Simulation summary

crystal; symmetry; system; theory; remark; result; expt.
V2Si3C5; No. 156; -; DFT-PBE; -; "a-axis length 3.117 Å; unit cell dimension c 12.98 Å"; -
TiIrO4; No. 65; fluorine atom occupying an oxygen lattice site (next to 1 Ir and 2 Ti), 1 out of 16; DFT-PBE; -; "a-axis length 6.504 Å; b 6.463 Å; unit cell dimension c 3.111 Å; ⟨d_NN⟩ (dopant site, 3-fold coordination) 2.181 Å; change in average atomic volume 0.805 %"; -
ZrSSe; No. 187; iodine atom occupying a selenium lattice site, 1 out of 8; PBE+D3(BJ); -; "a-axis length 3.603 Å; unit cell dimension c 12.46 Å; ⟨d_NN⟩ (dopant site, 3-fold coordination) 2.955 Å; change in average atomic volume 1.917 %"; -
H5As3O10; No. 2; -; rev-vdW-DF2; -; "a-axis length 4.737 Å; b 5.712 Å; unit cell dimension c 7.226 Å; ρ 3.501 g/cm³; average distance from each atom to its closest neighbor 1.324 Å; average layer spacing d_avg 5.439 Å"; a = 7.27, b = 5.7, c = 4.67 Å (on the paper's own axes)
RuSi; No. 19; (001) biaxial strain, ε_∥ = +1.5%; DFT-PBEsol; -; "a-axis length 4.618 Å; b 4.760 Å; unit cell dimension c 4.760 Å"; -
Nb2Cd3P4; P-43m; Ag substituting for Cd, 1 in 12; DFT-r2SCAN; -; "a-axis length 5.828 Å; ⟨d_NN⟩ (dopant site, 4-fold coordination) 2.462 Å; change in average atomic volume -0.519 %"; -
InGa3AlSb5; No. 8; -; DFT-PBE; -; "a-axis length 7.725 Å; b 4.460 Å; unit cell dimension c 18.38 Å"; -
CaZnF4; No. 65; aluminum atom occupying a calcium lattice site, 1 out of 4; DFT-PBEsol; -; "a-axis length 6.854 Å; b 6.989 Å; unit cell dimension c 3.312 Å; ⟨d_NN⟩ (dopant site, 6-fold coordination) 1.845 Å; change in average atomic volume -2.737 %"; -
Ga3P2As; No. 8; mercury atom occupying a gallium lattice site (site 6 of 6), x_Hg = 5.56%; DFT-PBE; -; "a-axis length 13.14 Å; b 3.956 Å; unit cell dimension c 11.24 Å; ⟨d_NN⟩ (dopant site, 4-fold coordination) 2.530 Å; change in average atomic volume 1.090 %"; -
epsilon-FeSi-type NiSi; -; -; DFT-PBE; -; a-axis length 4.518 Å; -
Hf3Zr2C5; No. 166; nitrogen atom occupying a carbon lattice site (next to 6 Zr), x_N = 20%; DFT-PBEsol; -; "a-axis length 3.264 Å; unit cell dimension c 39.86 Å; ⟨d_NN⟩ (dopant site, 6-fold coordination) 2.325 Å; change in average atomic volume -1.321 %"; -
GeSi7; No. 38; -; DFT-PBEsol; -; "a-axis length 3.871 Å; b 7.734 Å; unit cell dimension c 10.92 Å"; -
In3Ga3As4Sb2; No. 156; tellurium atom occupying an antimony lattice site (next to 4 Ga), 1 out of 6; DFT-PBEsol; -; "a-axis length 4.282 Å; unit cell dimension c 20.94 Å; ⟨d_NN⟩ (dopant site, 4-fold coordination) 2.739 Å; change in average atomic volume 0.850 %"; -
AgCuS; No. 62; -; DFT-PBEsol; -; "a-axis length 7.892 Å; b 3.951 Å; unit cell dimension c 6.534 Å"; -
NiAl; No. 12; -; DFT-r2SCAN; -; "a-axis length 11.11 Å; b 2.702 Å; unit cell dimension c 5.045 Å; ρ 5.838 g/cm³; average distance from each atom to its closest neighbor 2.439 Å; lattice angle β of the conventional cell 105.1 degrees"; NiAl (Pm-3m): density 5850 kg/m³
HfTaCr4N6; No. 156; ruthenium atom occupying a chromium lattice site (site 2 of 4), x_Ru = 25%; DFT-PBE; not the ground state; "a-axis length 2.959 Å; unit cell dimension c 15.92 Å; ⟨d_NN⟩ (dopant site, 8-fold coordination) 2.289 Å; change in average atomic volume 3.185 %"; -